Bi₄Ti₃O₁₂ (BIT) in C2/m, +0.8% biaxial strain in the (001) plane | DFT (PBE) | hole effective mass mh* harmonically averaged over directions: 1.716 mₑ | energy relative to the unstrained structure: 0.671 meV atom⁻¹ | mean in-plane normal stress in the tension-positive convention: 1.251 GPa
wurtzite beryllium selenide, -3% biaxial strain in the (0001) plane | GW (G0W0@PBE) | computed smallest direct gap: 5.260 eV [observed: unstrained BeSe (zincblende, F-43m): smallest direct gap 5.5 eV (direct gap at zone centre)]
MgInAlO4 in Imma, -0.75% biaxial strain in the (001) plane | MACE-MPA-0 (machine-learned potential) | atomic volume: 11.4 Å3/atom
B1 aluminium nitride | HSEsol | computed bandgap: 5.97 eV [observed: AlN (P63mc): band gap 6.0 eV (direct)]
Na2BiSbO6 in R3, +2% biaxial strain in the (0001) plane | DFT (PBE) | atomic volume: 14.8 Å3/atom
Ga₂AsP in Cm, +2% uniaxial strain along [001] | HSE06@PBE | computed bandgap: 1.78 eV [observed: unstrained Ga2AsP (alloy, F-43m): band gap 2.0 eV (300 K)]
CuPt in Pm3̄m | DFT (PBEsol) (remark: doubtful: it includes the strain energy of another functional's geometry) | heat of formation: -0.07 eV atom⁻¹
BiPbAsI₂ in P6̄m2 | HSE06 hybrid DFT (remark: doubtful: the step to a band edge, which was taken from another method's bands, may not hold here) | computed bandgap: 0.00 eV
Cu2SnO4 in Fd-3m | MACE-MPA-0 (machine-learned potential) (remark: without LO-TO splitting) | highest optical phonon frequency at Γ: 534 cm^-1
Sb₂SeTe₂, 2D form | DFT (PBE) | ionization energy: 5.02 eV
Ga₅BP₆ in Cm | GFN1-xTB (tight binding) | atomic volume: 20.6 Å3/atom
CoZnOTe in R3m, +1% biaxial strain in the (0001) plane, other dimensions held | DFT (PBE) | average DOS within approximately ±0.2 eV of the Fermi level: 0.538 states/eV per atom | average vF: 2.264 10⁵ m/s | energy relative to the unstrained structure: 1.982 meV atom⁻¹ | mean in-plane normal stress in the tension-positive convention: 1.910 GPa
Sb₂O₅ (antimonic oxide) in P2₁/c, at 10 GPa | HSE06@PBE | computed smallest direct gap: 2.338 eV
MgCd3S2Se2 in Amm2, +1.2% biaxial strain in the (010) plane | HSE06 hybrid DFT | computed bandgap: 2.14 eV
Ga₂AlN₃ in Cmc2₁, -1.6% biaxial strain in the (001) plane | MACE-MPA-0 (machine-learned potential) | energy relative to the unstrained structure: 7.542 meV atom⁻¹ | mean in-plane normal stress in the tension-positive convention: -6.889 GPa
Hf₂WTi₂C₅ in R3m, +2.25% uniaxial strain along [1-100], other dimensions held | MACE-MPA-0 (machine-learned potential) | energy relative to the unstrained structure: 8.494 meV atom⁻¹ | stress along the uniaxial loading direction (positive for tension): 10.60 GPa